β-quartz GeO2 [P6222] was studied in DFT (PBEsol), where its average volume per atom equals 16.5 A^3/atom. In the lab, GeO2 (P42/mnm) shows a volume of 9.26 Å³/atom (diffraction).